{"compound": "wurtzite GaSb", "space_group": "P6_3mc", "system": "at p = 4 GPa", "method": "PBE+D3(BJ)", "theoretical energy band gap [eV]": 0.33, "experiment": "GaSb (P63mc): band gap = 0.84 eV (nanostructure, monochromated valence EELS onset)"}
{"compound": "VCdAgO4", "space_group": "Pnma", "system": "ε_[001] = -1.2%, uniaxial", "method": "LAK", "theoretical energy band gap [eV]": 2.40}
{"compound": "Pt3BaO6", "space_group": "Cmmm", "method": "rev-vdW-DF2", "theoretical energy band gap [eV]": 0.00}
{"compound": "GaInAl2O6", "space_group": "P-3m1", "system": "ε_[0001] = +2.25%, uniaxial", "method": "PBE0@PBE", "theoretical energy band gap [eV]": 5.25}
{"compound": "δ-WN", "system": "(11-20) in-plane biaxial strain of -1.5%, no out-of-plane cell relaxation", "method": "PBEsol", "theoretical energy band gap [eV]": 0.00}
{"compound": "MoSe2", "system": "freestanding sheet, εxx = +1%, other strain components zero, x ∥ shortest lattice vector", "method": "PBEsol", "theoretical energy band gap [eV]": 1.53}
{"compound": "TiGeO4", "space_group": "P-4m2", "system": "cell parameters taken from HfGeO4", "method": "PBEsol", "theoretical energy band gap [eV]": 1.00}
{"compound": "CuPF4", "space_group": "R-3m", "method": "r2SCAN", "theoretical energy band gap [eV]": 0.74}
{"compound": "HfSnO4", "space_group": "Cmmm", "system": "+3% biaxial strain in the (001) plane", "method": "HSE06@PBE", "theoretical energy band gap [eV]": 3.89}
{"compound": "ReSnS4", "space_group": "P2/m", "method": "LDA", "theoretical energy band gap [eV]": 0.00}
{"compound": "Al2Ni2ZrHf", "space_group": "Amm2", "system": "-1% (001) biaxial strain", "method": "PBEsol", "theoretical energy band gap [eV]": 0.00}
{"compound": "Cd8S7Se", "space_group": "P3m1", "method": "PBE", "theoretical energy band gap [eV]": 0.68}
{"compound": "GaSbSeTe2", "system": "freestanding sheet", "method": "vdW-DF", "theoretical energy band gap [eV]": 0.63}
{"compound": "orthorhombic NbKO3", "system": "ε_[100] = +2%, uniaxial", "method": "PBEsol", "theoretical energy band gap [eV]": 1.98}
{"compound": "In2GaSe2S2", "space_group": "P3m1", "system": "at 4 GPa", "method": "rSCAN", "theoretical energy band gap [eV]": 0.00}
{"compound": "Rb5Cl4I", "space_group": "P4/mmm", "method": "r2SCAN", "theoretical energy band gap [eV]": 4.43}